Simulation summary

Within PBE, the (110) surface of zircon-type ScPO4 (space group I41/amd) (7.0 Å film) is found to have a theoretical bandgap energy of 4.2 eV. As measured, bulk ScPO4 (I41/amd) has a band gap of 7.2 eV.
The (11-20) surface of α-alane (AlH3) (4.5 Å thin film) was studied in revPBE+D3(BJ) (remark: doubtful: it includes the strain energy of another functional's geometry), where its surface energy equals 0.8 J/m².
Within PBE, the (10-11) rhombohedral antimony surface (space group R-3m) (7.2 Å thin film) is found to have a mean nearest-neighbour distance of 2.970 Å, a film thickness (nucleus to nucleus) of 5.235 Å and a closest atom–atom distance of 2.970 Å.
the (100) TaNO surface (space group C2/m) (18.7 Å thin film) was studied in PBEsol, where its mean nearest-neighbour distance equals 1.933 Å, its film thickness (nucleus to nucleus) equals 17.11 Å and its closest atom–atom distance equals 1.883 Å.
Within SevenNet-0+D3(BJ) (machine-learned potential), Ba_i⁰ in BaSrTi2O6 (BST50) (space group R3m) (30-atom supercell, elemental reference states) is found to have a defect formation energy of 6.0 eV.
Within PBEsol+D3(BJ), H_i⁰ in ZnSe (zinc selenide) (space group P6_422) (Zn-rich limit, 24-atom supercell) (remark: doubtful: it includes the strain energy of another functional's geometry) is found to have a defect formation energy of 1.4 eV.
Within PW91, a (110)-oriented slab of RuRhAl2 intermetallic (~10 Å thick, outermost Al replaced by Ge) is found to have a density of states within about 0.2 eV of the Fermi energy of 0.460 states/eV per atom.
the iridium cobalt cadmium silicide IrCoCdSi (space group P4mm) was studied in PET-OMat-S (machine-learned potential), where its lowest zone-center optical phonon frequency (negative if imaginary) equals 83.51 cm⁻¹.
The (110) surface of ThSiO4 (space group I41/amd) (10.1 Å film) was studied in LDA, where its ionization potential equals 7.3 eV.
The (10-10) surface of PtSb2 (platinum diantimonide) (space group P-3m1) (13.8 Å thin film) was studied in r²SCAN (remark: doubtful: it includes the strain energy of another functional's geometry), where its surface energy equals 0.6 J/m².
Within r²SCAN, the (010) surface of Au2O3 (auric oxide) (space group Fdd2) (12.8 Å thin film) is found to have a CBM depth below vacuum of 6.3 eV.
C_N (site 2 of 2) in BN (boron nitride) (space group P-6m2) (C doping level: 12.5%) was studied in rev-vdW-DF2, where its lattice parameter a equals 2.535 Å, its length of lattice vector c equals 6.448 Å, its mean distance between the dopant and its 3 nearest neighbours equals 1.497 Å and its relative change in volume per atom equals 1.575 %.
Pd_W⁰ in WPtPd intermetallic (space group Imm2) (-1.2% biaxial strain in the (001) plane of the ordered structure, 27-atom supercell) was studied in AM05, where its density of states within about 0.4 eV of the Fermi energy equals 0.618 states/eV per atom.
Bi2Sb6SeSTe10 (space group Pm) was studied in r2SCAN+D3(BJ) (remark: doubtful: it includes the strain energy of another functional's geometry), where its formation energy referenced to the Cm phases of BiSb3SeTe5 and BiSb3STe5 equals 1.286 meV per atom.
Mg2SeTe (space group P-6m2) was studied in PBE, where its frequency of the highest optical mode at Γ in the computed cell equals 329.5 cm⁻¹.
Within LDA, the (010) surface of mercury phosphide HgP4 (space group P2_1/c) (10.4 Å thin film) is found to have an ionization potential of 5.1 eV.